DFT results

AgCu$_6$In$_5$ (P3m1) (under an applied pressure of 2 GPa) was studied in GGA-PBEsol, where its volume equals 17 Å³ per atom. ordered Sn$_{0.25}$Si$_{0.75}$O$_2$ (Fmm2) was studied in SevenNet-l3i5 (machine-learned potential), where its volume equals 20 Å³ per atom. Within SevenNet-l3i5+D3(BJ) (machine-learned potential), alpha-cristobalite SiO2 (P41212) is found to have a volume of 14 Å³ per atom. In experiments on it, the volume is 14.11 Å³/atom (10 K, diffraction). Within GGA-PBE, ordered CdS$_{0.5}$Se$_{0.5}$ (P4/mmm) (under an applied pressure of 2 GPa) is found to have a volume of 21 Å³ per atom. Pd$_3$Bi$_2$S$_2$ (C2/m) was studied in SevenNet-0 (machine-learned potential), where its volume equals 22 Å³ per atom. B2 TiPt (Pm-3m) was studied in r²SCAN, where its volume equals 16 Å³ per atom. Experiment gives it a volume of 16.26 Å³/atom (diffraction). Within GGA-PBE, NiPdRh$_4$S$_8$ (F$\bar{4}$3m) ((001) biaxial strain, ε = +2.4%) is found to have a volume of 17 Å³ per atom. Y2TiCrO7 (Cmc21) was studied in PBE+U, where its volume equals 12 Å³ per atom.